How well do first-principles methods describe KIO2F2 (Pca21)?

Formation energy: calculated: SevenNet-l3i5 (machine-learned potential) -1.55 eV/atom; DFT-PBEsol -1.565 eV/atom; r²SCAN+rVV10 -1.585 eV/atom; DFT-r2SCAN -1.55 eV/atom; PBE0 -1.434 eV/atom; r²SCAN+D4 -1.633 eV/atom; DFT-HSE06 -1.449 eV/atom | lab: -876.6 kJ/mol, or -1.514 eV/atom (formation enthalpy, single crystal, 298 K)
Volume: calculated: PBE0 18.29 Å³/atom; SevenNet-l3i5 (machine-learned potential) 18.53 Å³/atom; DFT-PBEsol 17.29 Å³/atom; r²SCAN+rVV10 16.7 Å³/atom; DFT-HSE06 18.29 Å³/atom; DFT-r2SCAN 17.47 Å³/atom; r²SCAN+D4 17.12 Å³/atom | lab: 17.53 Å³/atom (diffraction)